Task: estimate the PBE+D3(BJ) result for a neutral vacancy on the Se sublattice (VSe) (site 1 of 4) in Sn₃GeSe₈ (No. 12) (periodic cell with 24 atoms).
Answer: avg. 1NN radial relaxation around the defect (+ outward, − inward) 0.025 Å and greatest distance moved by any host atom 0.565 Å

Task: estimate the DFT (PBEsol) result for the (112̄0) surface plane of CoAg (No. 187) (film 8.0 angstroms in thickness).
Answer: surface energy 1.20 J m-2

Q: What does r2SCAN+D3(BJ) give for Mg2H2O3 (P-3m1)?
A: The length of lattice vector a is 3.034 Å and the lattice parameter c is 7.215 Å.

Q: What does PET-OMat-S (machine-learned potential) give for CoIr₃ (No. 221)?
A: The θD^el is 407.3 K.

Q: What does HSE06@PBE give for the (110) surface of zinc-blende GaAs (F-43m) (6.0 Å film)?
A: The calculated electronic band gap is 0.76 eV.
In experiments on bulk GaAs (ZnS type, F-43m), the band gap is 1.35 eV (298 K).

Task: estimate the DFT (PBEsol) result for the (100) surface plane of MnFeNi₂ (No. 119) (film 5.2 angstroms in thickness) (remark: not the ground state).
Answer: calculated electronic band gap 0.00 eV

Task: estimate the PBE+D3 result for Mg₂Hg₂ZnTe₅ (No. 8) (remark: doubtful: it includes the strain energy of another functional's geometry).
Answer: E_f -0.44 eV atom⁻¹

Q: What does DFT (PBEsol) give for SnGe₂SiO₈ (No. 59)?
A: The average electron effective mass is 0.25 m_e.

Q: What does vdW-DF-cx give for a neutral vacancy on the Sc sublattice (VSc) (site 2 of 3) in Sc₅Al₂N₇ (No. 12) (periodic cell with 42 atoms) (remark: doubtful)?
A: The total spin magnetic moment of the cell is 0.434 Bohr magnetons and the highest spin moment of any atom is 0.069 Bohr magnetons.

Q: What does DFT (PBEsol) give for Li₂SiO₃ (No. 36)?
A: The ε(0) is 6.3.
As measured, it has a static permittivity of 6.7 (1 kHz to 10 MHz).

Task: estimate the revPBE+D3(BJ) result for neutral antisite Se on the Sb sublattice (SeSb) in a sheet of Sb₂Se₃ (periodic cell with 35 atoms).
Answer: vacuum work function 4.45 eV

Q: What does PBE0 give for the (100) surface plane of MgCoO₂ (No. 31) (film 9.8 angstroms in thickness) (remark: not the ground state)?
A: The ionization potential (IP) is 6.09 eV.

Task: estimate the MACE-MPA-0+D3(BJ) (machine-learned potential) result for a neutral vacancy on the Ti sublattice (VTi) (site 2 of 2) in ZrTi₃O₈ (No. 65) (supercell size: 24 atoms, reference: pure elements).
Answer: defect formation enthalpy ΔHf 14.77 eV

Q: What does r2SCAN meta-GGA give for Ge at the Al position (GeAl) in GaAlO₃ (No. 155) (1 out of 8)?
A: The substitution energy is 6.68 eV.

Q: What does PBE+D3(BJ) give for the (010) surface plane of AlGaAs₂ (No. 8) (film 7.9 angstroms in thickness)?
A: The E_vac − E_CBM is 3.61 eV.

Q: What does DFT (PBE) give for a neutral In-on-Al antisite in InAlO3 (R3c) (40-atom cell)?
A: The avg. 1NN radial relaxation around the defect (+ outward, − inward) is 0.163 Å and the greatest distance moved by any host atom is 0.198 Å.

Q: What does r2SCAN meta-GGA give for YTh₃N₄ (No. 221)?
A: The DOS near EF (about ±0.4 eV) is 0.372 states/eV per atom and the ω_max(Γ) of the simulation cell is 364.4 cm⁻¹.

Q: What does DFT (PBEsol) give for a (110)-cut slab of InAs (film thickness ~11 Å)?
A: The ionization potential (IP) is 4.87 eV.

Q: What does DFT (PBEsol) give for substitutional N (NC) in a sheet of C (doped with 3.12% nitrogen, biaxially strained in-plane by +1.5%)?
A: The vacuum work function is 3.65 eV.

Task: estimate the DFT (PBEsol) result for N at the O position (NO) (3-fold site) in α-MnSO₄ (4.17% N substitution).
Answer: total spin magnetic moment of the cell 29 Bohr magnetons and highest spin moment of any atom 3.977 Bohr magnetons

Q: What does DFT (PBE) give for AgNiAl (I4mm)?
A: The length of lattice vector a is 3.005 Å, the lattice parameter c is 9.425 Å, the density is 7.553 g cm⁻³, the average nearest-neighbor distance is 2.538 Å and the minimum nearest-neighbour distance is 2.424 Å.

Q: What does vdW-DF-C09 give for a two-dimensional (2D) nanosheet of InSbSe₃ (No. 12) (layer number N = 1)?
A: The cleaving energy is 0.44 J m-2.

Q: What does r2SCAN+rVV10 give for neutral N at an interstitial site (Nᵢ) in Cd₂Al₃CrS₈ (No. 166) (periodic cell with 28 atoms)?
A: The calculated max. energy gap near EF is 1.239 eV and the calculated HOMO-LUMO gap is 1.239 eV.

Task: estimate the DFT (PBE) result for the (100) surface plane of Y₂AlSi₂ (No. 71) (film 10.2 angstroms in thickness).
Answer: DOS near EF (about ±0.2 eV) 0.637 states/eV per atom

Task: estimate the PBE+D4 result for the (111) surface plane of fcc Au (film 7.1 angstroms in thickness).
Answer: DOS near EF (about ±0.2 eV) 0.323 states/eV per atom

Task: estimate the DFT (PBE) result for rock-salt SnSe.
Answer: length of lattice vector a 6.066 Å
Experimentally, it has a = 6.02 Å (cF8).

Q: What does DFT (PBEsol) give for Zn at the Au position (ZnAu) (site 1 of 3) in AuCuSn₂ (No. 146) (1 out of 6)?
A: The substitution energy is 0.44 eV.

Q: What does MACE-MPA-0 (machine-learned potential) give for SiO2 (P6422)?
A: The volume per atom is 14.0 A^3/atom.
As measured, it has a volume of 13.23 Å³/atom (diffraction).

Q: What does r2SCAN meta-GGA give for a neutral vacancy on the W sublattice (VW) in WMo₃N₄ (No. 164) (supercell size: 32 atoms, reference: pure elements)?
A: The defect formation enthalpy ΔHf is -0.83 eV.

Task: estimate the DFT (PBEsol) result for GePbCSn (No. 156).
Answer: volume per atom 23.2 A^3/atom

Q: What does DFT (PBE) give for the (001) surface plane of B1 NaH (film 21.6 angstroms in thickness)?
A: The surface energy is 0.20 J m-2.

Q: What does DFT (PBEsol) give for a sheet of Na2ReBr6?
A: The average nearest-neighbor distance is 2.608 Å, the out-of-plane distance between the outermost atoms is 2.965 Å, the length of lattice vector a is 7.075 Å and the average distance from Br to the nearest atom is 2.513 Å.